[PET-OMat-S (machine-learned potential)] ordered Zr0.5Ti0.5Si(010) surface (Pmn2_1), 13.5-Å-thick slab: surface formation energy = 2.21 J/m^2
[DFT-PBEsol] EuCo2As2 (I4/mmm): atomic volume = 16.0 Å^3/atom
[PET-MAD-S 1.6 (machine-learned potential)] YSc2Al3N6 (P2/m): atomic volume = 10.9 Å^3/atom
[SevenNet-l3i5+D3(BJ) (machine-learned potential)] TiSnS4 (P-3m1), neutral H_i, 24-atom supercell at -1.2% equibiaxial strain parallel to (0001), pure elements as reservoirs: formation enthalpy = 0.16 eV
[PET-OMat-S (machine-learned potential)] TiW2CN2 (P-6m2), neutral N_C, 24-atom supercell, elemental reference states: formation enthalpy = -0.07 eV
[HSE03] SrAl2Si2, (11-20)-oriented film, film thickness ~8 Å, plane indexed on the ordered lattice, Ca replacing the outermost Sr atoms: valence band maximum below the vacuum level = 4.16 eV
[DFT (LDA)] C11b NbSi2 (I4/mmm): calculated E_g = 0.00 eV; vs observed: NbSi2 (phase not stated): band gap = 0 eV (metallic, no gap)
[SCAN] rhombohedral Al4C3 (R-3m): calculated minimum direct band gap = 2.332 eV
[HSE06@PBE] monoclinic ZnWO4(001) surface, 12.3-Å-thick slab: conduction band minimum below the vacuum level = 4.38 eV
[DFT-PBE] MgZn5O6 (R3), Cu_Zn (site 3 of 3), 1 out of 10: lattice parameter a = 5.695 Å, cell length c = 15.82 Å, average of the 4 shortest interatomic distances from the doping site = 2.009 Å, change in cell volume per atom = -0.176 %
[hybrid DFT (HSE06)] Ge15Si (P3m1), neutral Ge vacancy (site 2 of 15), 48-atom cell (remark: doubtful: the moment doesn't fit the electron count, so bands are partly filled on this k-mesh): net spin magnetisation per cell = 1 μ_B, largest atomic spin magnetic moment = 0.145 μ_B
[GLLB-SC] ordered Hf0.75Zr0.25Se1.5S0.5, two-dimensional structure: harmonic mean of the directional hole effective masses = 0.234 m_e
[DFT-PBE] cubic Laves phase TaCr2 (remark: doubtful): density of states within about 0.4 eV of the Fermi energy = 0.966 states/eV per atom
[DFT-PBEsol] ordered Sc0.5Al0.5N (P4/mmm): mass per unit volume = 4.180 g/cm^3, mean nearest-neighbor separation = 2.146 Å, mean separation ⟨d⟩ between scandium and its 6 closest neighbors = 2.149 Å, mean separation ⟨d⟩ between aluminum and its 6 closest neighbors = 2.149 Å
[DFT-PBE] monoclinic ZrO2, neutral V_O (3-fold site), 24-atom simulation cell: calculated largest energy gap near the Fermi level = 2.921 eV, calculated ε(lowest unoccupied) − ε(highest occupied) = 0.590 eV; vs observed: undoped ZrO2 (P21/c): band gap = 5.3 eV
[DFT (LDA)] ordered GaSe0.75S0.25 (Cm): calculated minimum direct band gap = 0.909 eV
[SevenNet-0 (machine-learned potential)] GeSb2STe3 (R3m), As_Sb (next to 6 Te), 1 out of 8 (remark: doubtful: it includes the strain energy of another functional's geometry): substitution energy = 0.23 eV
[r2SCAN+rVV10] FeCr2O4 (Fd-3m) (remark: doubtful): density of states within about 0.4 eV of the Fermi energy = 0.385 states/eV per atom, spin polarisation in the vicinity of the Fermi level = 98.62 %
[DFT-PBE] δ′-NbN(10-10) surface (P6_3/mmc), 7.7-Å-thick slab: surface formation energy = 2.16 J/m^2
[DFT-PBEsol] ordered HfMo0.5W0.5O5 (Cm), neutral V_Hf (site 1 of 2), 28-atom supercell, elemental reference states: formation enthalpy = 13.58 eV
[DFT-PBE] Cu2O (Pn-3m), (111) surface, 4.9 Å film (remark: doubtful: it includes the strain energy of another functional's geometry): surface formation energy = 0.71 J/m^2
[PW91] δ-WN(11-20) surface (P-6m2), 8.5-Å-thick slab: calculated E_g = 0.00 eV
[DFT (r2SCAN)] Cd3SSe2(001) surface (Immm), 11.8-Å-thick slab: surface formation energy = 0.55 J/m^2
[LAK] ordered Sn0.5Ge0.5HfO3, Zr_Hf in a sheet, 1 out of 6 (remark: doubtful): valence band maximum below the vacuum level = 6.24 eV
[DFT-PBE] Pt2Cu3(10-11) surface (R-3m), 4.6-Å-thick slab: density of states within about 0.2 eV of the Fermi energy = 0.868 states/eV per atom
[hybrid DFT (HSE06)] rutile TiO2 (P42/mnm), (100) surface, 13.9 Å film: valence band maximum below the vacuum level = 8.60 eV; vs observed: TiO2 (P42/mnm): ionisation energy = 8 eV ((110) face)
[rev-vdW-DF2] Mn2P2As3Cl3 (P31m): lattice parameter a = 6.635 Å, cell length c = 5.533 Å, mass per unit volume = 3.959 g/cm^3, mean nearest-neighbor separation = 2.420 Å, average layer spacing d_avg = 5.533 Å
[PBE0@PBE] ordered Mg0.25Zn0.75O(010) surface (Cm), 4.9-Å-thick slab: valence band maximum below the vacuum level = 7.69 eV
[DFT-PBEsol] Ag (R-3m): density of states within about 0.2 eV of the Fermi energy = 0.277 states/eV per atom, mean magnitude of the group velocity on the Fermi surface = 13.04 10⁵ m/s
[optB88-vdW] Be3ZnO4 (I-42m), neutral V_Zn, +0.5% biaxial strain in the (001) plane, 40-atom supercell: net spin magnetisation per cell = 2 μ_B, largest atomic spin magnetic moment = 0.296 μ_B
[PBE+D3] Sn3S2Te4, sheet (remark: doubtful: it includes the strain energy of another functional's geometry): formation enthalpy = -0.09 eV/atom
[DFT (r2SCAN)] H2P2ZrO6 (P-3m1), two-dimensional structure, 1L nanosheet: valence band maximum below the vacuum level = 6.87 eV